Calculated properties

- TlAl16Sb15O48 (R3): optB86b-vdW formation energy -2.27 eV per atom
- Zr4O (Pm-3m): DFT (r2SCAN) magnetic moment 0.00 μB per atom
- CaCu6As2 (P4/mmm): DFT (r2SCAN) magnetic moment 0.00 μB per atom
- Fe2SiO4 (Pnma): DFT (r2SCAN) largest atomic moment 3.42 μB, magnetisation 0.00 T, lead of parallel spins over the best other order -23.7 meV per magnetic atom; vs experiment: ordered moment = 4 μB (for Fe, 4.2 K, Fe I site)
- diniobium pentoxide (C2): hybrid DFT (HSE06) calculated least direct gap 3.90 eV, calculated band gap with spin-orbit coupling 3.28 eV; vs experiment: Nb2O5 (orthorhombic, Pbam): band gap = 3.5 eV
- post-perovskite magnesium metagermanate (Cmcm), atoms: as cut: G₀W₀@r2SCAN calculated band gap by G0W0 5.65 eV; vs experiment: MgGeO3 (Pbca): optical gap = 5.68 eV (polycrystal, 295 K, diffuse reflectance)
- Zr2Al3C4 (P63/mmc), dilute B solute: DFT (r2SCAN) heat of solution of B on C's site 0.05 eV, heat of solution of B on C's site at saturation 0.77 eV, change of volume by one atom of B on C's site 3.7 Å³
- LiNd2Si2 (P4/mbm), (210) surface: DFT (r2SCAN) work function 3.47 eV
- ZrO2 (Pca21), Ag on Zr's site: r2SCAN, against HSE06's band edges defect's donor level, below the conduction-band bottom 4.71 eV, defect's acceptor level, above the valence-band top 1.30 eV
- Pt5Zn6 (Immm): DFT (r2SCAN) volume 14.9 Å³ per atom
- Fe29InO40 (I-4): r2SCAN+U magnetic moment 0.67 μB per atom
- Ni2V4O9 (Cc), (20-3) surface: r2SCAN+rVV10 surface energy 1.49 J/m²
- hexagonal tripotassium bismuthide (P6_3/mmc), (10-10) surface: RPBE (remark: on (10−10), next to Bi and K) barrier to splitting gaseous N2 in RPBE 5.09 eV, energy of N2's fragments side by side in RPBE 3.90 eV, transition-state energy for splitting N2 in RPBE 5.088 eV
- Sr2AgAuO4 (C2/m): DFT (r2SCAN) depth of the self-trapped electron's level 1.07 eV, electron self-trapping energy 0.34 eV, depth of the level of an electron self-trapped on Au 1.07 eV
- Sc4NiIr3 (I4/mmm), (114) surface: DFT (r2SCAN) work function 4.02 eV
- Sc15In32SbO72 (P3): hybrid DFT (HSE06) calculated band gap 1.84 eV